Computed values

Within PET-OMat-S (machine-learned potential), In2GaP2Sb (space group No. 107) is found to have a volume per atom of 23 Å³ per atom.
Within PBEsol, chalcopyrite BeSiN2 (space group No. 122) (-1.2% uniaxial strain along [001]) is found to have a calculated minimum vertical band gap of 3.274 eV.
ScTaB4 (space group Pmmm) (-1.5% biaxial strain in the (001) plane) was studied in PBE, where its N(E) within ~0.2 eV of EF equals 0.114 states/eV per atom, its strain energy equals 8.688 meV atom⁻¹ and its mean in-plane stress (negative in compression) equals -9.960 GPa.
Within PBEsol, Sc3AlO6 (space group No. 6) is found to have a ΔEf of -3.3 eV per atom.
Within MACE-MPA-0 (machine-learned potential), RuCo11 (space group No. 25) (remark: without LO-TO splitting) is found to have a highest phonon wavenumber at q = 0 (without LO–TO splitting) of 249 cm⁻¹.
Within PBE, NaAu3O2 (space group No. 164) is found to have a ΔEf of -0.3 eV per atom.
YCrCo8Si4 (space group No. 140) was studied in PBE, where its ΔEf equals -0.4 eV per atom.
half-Heusler YAuSn (space group F-43m) was studied in WC (remark: doubtful: the gap is so narrow that the bands may be crossed or inverted), where its calculated minimum vertical band gap equals 0.669 eV.
TiVO4 (space group Imm2) was studied in HSE06+D3(BJ)-ATM, where its maximum atom-resolved spin moment equals 0.811 μB.
SbVCl4I4 (space group Pmmm) (+4.5% shear strain between [100] and [001]) was studied in r²SCAN+rVV10, where its net magnetization equals 0.1 μB per atom.
A sheet of CrTaTe4 was studied in RPBE, where its work function φ equals 4.5 eV.
Within GFN1-xTB (tight binding), ZrSe2 (space group No. 141) is found to have a B0 of 46 GPa.
Ruddlesden-Popper Sr3Fe2O6 was studied in PBE, where its net magnetization equals 0.8 μB per atom.
KScSn2O6 (space group No. 123) was studied in HSE06, where its calculated energy gap equals 2.7 eV.
MgZnO2 (space group No. 160) (+1% biaxial strain in the (0001) plane) was studied in PBE, where its out-of-plane strain ε⊥ for the (0001) orientation equals -0.677 %.
Within PBE+D3(BJ), ReSSe (space group No. 2) is found to have a unit-cell parameter a of 6.463 Å, a cell parameter along the b axis of 6.564 Å, a lattice constant c of 6.937 Å, a mass density of 8.656 g/cm³, a nearest-neighbor distance averaged over all atoms of 2.414 Å and a shortest Se–X distance (X in the first shell) of 2.472 Å.
Within LAK, HfO2 (space group No. 12) is found to have an average electron effective mass of 2.45 m_0.
GaN was studied in r²SCAN, where its calculated energy gap equals 2.5 eV. Experimentally, GaN (P63mc) has a band gap of 3.39 eV (300 K).
NaAgO (space group No. 216) (-1% biaxial strain in the (001) plane) was studied in PBEsol, where its volume per atom equals 14 Å³ per atom. Measurements on unstrained NaAgO (I-4m2) find a volume of 17.37 Å³/atom (diffraction).
Within PBEsol, Al3AsSb2 (space group No. 156) is found to have a volume per atom of 27 Å³ per atom.
Within WC, MoReS2Te2 (space group No. 44) (+1.2% biaxial strain in the (001) plane) is found to have a N(E) within ~0.4 eV of EF of 0.439 states/eV per atom.
Within HSE06@PBE, AlNbO4 (space group No. 2) is found to have a calculated minimum vertical band gap of 4.862 eV.
Hg2STe (space group R3m) was studied in PBE, where its N(E) within ~0.2 eV of EF equals 0.067 states/eV per atom.
Within PBE, SiC (space group No. 194) (remark: doubtful: it includes the strain energy of another functional's geometry) is found to have a structural energy difference relative to the P3m1 form of 787.8 meV atom⁻¹.